DFT results

NiHfS3 (space group P-31c) was studied in r2SCAN+rVV10, where its net magnetic moment equals 0.0 μB/atom.
Within PBEsol+DMFT at 600 K, Ba₇Ru₃Nb₄O₂₁ (space group R3, rhombohedral) (double counting: following, bands: pbesol, kelvin: 600) is found to have a magnetic ions' share of the states at the poorer edge of the gap by DMFT, taken as 0 if there is no gap or a wide band sets it of 0.00 %.
Cu₆Ga₃P₁₀ (space group P-4m2, tetragonal) (spin-unpolarized) was studied in r2SCAN+rVV10, where its density equals 4.78 g/cm³, its cohesive energy equals 3.76 eV/atom and its states at Fermi level equals 0.239 per eV per atom.
Within G0W0@HSE06, Co₂MnO₃ (space group Imm2, orthorhombic) (start: HSE06) is found to have a band gap by G0W0 from HSE06 of 2.19 eV, a least direct gap within one spin by G0W0 from HSE06 of 2.24 eV, a splitting of the conduction edge between the spins by G0W0 from HSE06 of 0.00 eV and a splitting of the valence edge between the spins by G0W0 from HSE06 of 0.78 eV.
Ag₂BiIO₆ (space group R3, rhombohedral) was studied in HSE06, where its theoretical least direct gap equals 3.21 eV.
V3Ni20B6 (space group Fm-3m) was studied in r2SCAN, where its volume equals 10 Å³/atom.
Within r2SCAN+rVV10, TiWO₅ (space group Cc, monoclinic) is found to have a net magnetic moment of 0.0 μB/atom.
MnSb (space group F-43m) was studied in r2SCAN, where its largest atomic moment equals 4.12 μB, its magnetisation equals 0.78 T, its size of the spin polarisation at Fermi level equals 100 % and its lead of parallel spins over the best other order equals 71 meV per magnetic atom. When MnSb (NiAs type, P63/mmc) is measured, the ordered moment is 3.3 μB (powder, for Mn, 293 K, magnetic form factor extrapolated to zero scattering vector, neutron diffraction). When MnSb (P63/mmc) is measured, the saturation magnetisation is 0.89 T (293 K).
Within r2SCAN+rVV10, Ti₂Ni₃Bi₃ (space group Fdd2, orthorhombic) is found to have a formation energy of -0.3 eV/atom.
CaCo₂AlSi₂ (space group Amm2, orthorhombic) was studied in r2SCAN, where its shear modulus equals 87 GPa and its Young's modulus equals 211 GPa.
pyrochlore Cd₂Os₂O₇ was studied in r2SCAN, where its bulk modulus equals 188 GPa. In the lab, Cd2Os2O7 (Fd-3m) shows a bulk modulus of 190.4 GPa (pyrochlore, single crystal, 4 K, high-pressure single-crystal X-ray diffraction).
Within r2SCAN, HfW₂O₆ (space group Pbcn, orthorhombic) is found to have a net magnetic moment of 0.0 μB/atom.